crystal	space group	method	mean atomic volume [Å³ per atom]	experiment
2H-SiC	P63mc	PET-OMat-S (machine-learned potential)	10.5	volume = 10.34 Å³/atom (diffraction)